| formula | symmetry | system | functional | remark | result | measured |
|---|---|---|---|---|---|---|
| monoclinic barium strontium titanium oxide (BaSrTi2O6) | Pm, monoclinic | uniaxial [100] strain of +3% | LDA+U | - | effective mass of electrons 0.71 m_0 | - |
| cubic platinum silicide (PtSi) | P213, cubic | - | DFT-PBE | - | crystallographic density D_x 12.16 g/cc; nearest-neighbor distance averaged over all atoms 2.464 Å; unit-cell parameter a 4.958 Å; mean distance d_avg of the 13 nearest atoms from the Pt site 2.914 Å | PtSi (MnP type, Pnma): density 12.394 g/cm³ (X-ray density) |
| L10 FeNi | - | - | DFT (r2SCAN) | - | magnetization M 1.74 μB per atom | FeNi (alloy, Fm-3m): saturation moment per atom 1.64 μB (magnetic induction) |
| orthorhombic sodium zinc tin oxide (Na2ZnSnO4) | C2221, orthorhombic | - | DFT-PBEsol | doubtful | unit-cell edge length c 7.454 Å | - |
| cubic Br3IPb4Si | P-43m, cubic | - | DFT-PBE | - | average volume per atom 42.4 Å³/atom | - |
| PtAs2 | C2/c | - | PET-OMat-S (machine-learned potential) | - | min. optical phonon freq. at Γ (imag. as negative) 64.73 cm⁻¹ | - |
| trigonal AlInNSb | P3m1, trigonal | - | r2SCAN+SOC | - | electronic density of states near the Fermi level (within about 0.2 eV) 0.164 states/eV per atom | - |
| tetragonal barium lead tin oxide (BaPbSn2O6) | P4/mmm, tetragonal | uniaxial [110] strain of -1% | DFT-PBE | - | elastic strain energy 1.045 meV atom⁻¹; axial stress under uniaxial loading (tensile positive) -2.144 GPa | - |
| monoclinic O4SiSn | P21, monoclinic | (001) in-plane biaxial strain of +3%, no out-of-plane cell relaxation | DFT-PBE | - | effective mass of electrons 0.63 m_0 | - |
| trigonal PSTe2Y2 | P-3m1, trigonal | - | RPBE | - | electronic density of states near the Fermi level (within about 0.2 eV) 1.025 states/eV per atom | - |
| S | P3121 | +2.4% biaxial strain in the (11-20) plane | PET-OMat-S+D3(BJ) (machine-learned potential) | without LO-TO splitting | highest optical phonon frequency at Γ 450 cm⁻¹ | unstrained S (Fddd): highest zone-centre phonon 476.8 cm⁻¹ (vibrational spectroscopy below 20 K) |
| trigonal NbS7SeW3 | P3m1, trigonal | uniaxial [1-100] strain of +2% | GFN1-xTB (tight binding) | - | calculated bandgap energy 0.00 eV | - |
| cubic perovskite SrTaO3 | Pm-3m | - | PET-OMat-S (machine-learned potential) | - | average volume per atom 13.4 Å³/atom | - |
| HfSSe | - | two-dimensional (2D) nanosheet | rev-vdW-DF2 | - | average in-plane Young's modulus of the sheet 76.54 N/m | - |
| GeSb2Te4 | R-3m | +2% uniaxial strain along [1-100] | DFT (LDA) | doubtful | electronic density of states near the Fermi level (within about 0.2 eV) 0.346 states/eV per atom | - |
| rhombohedral bismuth ruthenium iron oxide (Bi2RuFeO6) | R3, rhombohedral | +1% (0001) biaxial strain | PBE+U | - | electronic density of states near the Fermi level (within about 0.2 eV) 0.421 states/eV per atom; electron spin polarization in an energy window around E_F -80.79 %; maximum local spin moment 4.087 μB | - |
| rhombohedral EuPbSeTe | R3m, rhombohedral | -0.75% (0001) biaxial strain | DFT-PBEsol | - | maximum local spin moment 6.613 μB; elastic strain energy 0.725 meV atom⁻¹; average of the two in-plane principal stresses (tension taken as positive) -0.462 GPa | - |
| In6SSe5 | - | two-dimensional (2D) nanosheet, +2% uniaxial strain along the shortest lattice vector | r2SCAN+D3(BJ) | - | IP 6.26 eV | - |
| CoPd2Ni | Cm | - | DFT-PBEsol | - | magnetization M 0.80 μB per atom | - |
| monoclinic CN2Ta3 | C2/m, monoclinic | uniaxial [100] strain of +0.5% | PET-OMAD-S (machine-learned potential) | - | average volume per atom 10.7 Å³/atom | - |
| monoclinic Ge2N8Si3Sn | C2/m, monoclinic | uniaxial [100] strain of +1.2% | DFT-PBEsol | - | elastic strain energy 1.932 meV atom⁻¹; axial stress under uniaxial loading (tensile positive) 5.350 GPa | - |
| monoclinic intermetallic Pt2Ni3Cu5 | C2/m, monoclinic | - | PET-OMat-S (machine-learned potential) | without LO-TO splitting | highest optical phonon frequency at Γ 259 cm⁻¹ | - |
| hexagonal niobium molybdenum tantalum sulfide (NbMo2TaS8) | P-6m2, hexagonal | - | r2SCAN+D3(BJ) | - | unit-cell parameter a 3.249 Å; unit-cell edge length c 24.46 Å; crystallographic density D_x 5.362 g/cc; nearest-neighbor distance averaged over all atoms 2.434 Å; shortest S–X distance (X in the first shell) 2.418 Å; longest S–X distance (X = first-shell neighbor) 2.451 Å | - |
| orthorhombic Br3Cs2I3Sn | Fmm2, orthorhombic | strained +3% in shear between [001] and [010] | DFT-PBE | - | calculated minimum vertical band gap 0.325 eV | unstrained Br3Cs2I3Sn (cubic, Fm-3m): band gap 1.43 eV |
| tetragonal hafnium titanium oxide (HfTiO4) | P-4m2, tetragonal | same cell size and shape as HfSnO4 | BLYP | doubtful | effective mass of electrons 1.13 m_0 | - |
| trigonal Lu2O2S | P-3m1, trigonal | - | DFT-PBEsol | - | min. optical phonon freq. at Γ (imag. as negative) 102.5 cm⁻¹; direction-averaged optical dielectric constant 5.424; static refractive index n(0) averaged over directions 2.329; birefringence Δn (n_e − n_o) -0.030 | - |
| trigonal GeS4Sn | P-3m1, trigonal | - | rev-vdW-DF2 | - | crystallographic density D_x 4.138 g/cc; nearest-neighbor distance averaged over all atoms 2.515 Å; unit-cell parameter a 3.562 Å; unit-cell edge length c 11.67 Å; mean distance d_avg of the 3 nearest atoms from the S site 2.515 Å | - |
| hexagonal intermetallic Sc2Al | P63/mmc, hexagonal | - | SCAN | - | electronic density of states near the Fermi level (within about 0.2 eV) 1.133 states/eV per atom | - |
| Li4MgCdO4 | C2/m | - | MACE-MPA-0 (machine-learned potential) | - | formation energy from the elements -1.85 eV/atom | - |
| CInTi2 MAX phase | - | - | SCAN | doubtful: it includes the strain energy of another functional's geometry | formation energy from the elements -0.84 eV/atom | - |
| orthorhombic intermetallic Mn3Fe5 | Cmm2, orthorhombic | - | PET-OMat-S (machine-learned potential) | - | min. optical phonon freq. at Γ (imag. as negative) 39.74 cm⁻¹ | - |
| trigonal MoNbS3Se | P3m1, trigonal | +3.6% (0001) biaxial strain | GFN1-xTB (tight binding) | - | electronic density of states near the Fermi level (within about 0.2 eV) 0.798 states/eV per atom; elastic strain energy 20.83 meV atom⁻¹; average of the two in-plane principal stresses (tension taken as positive) 4.923 GPa | - |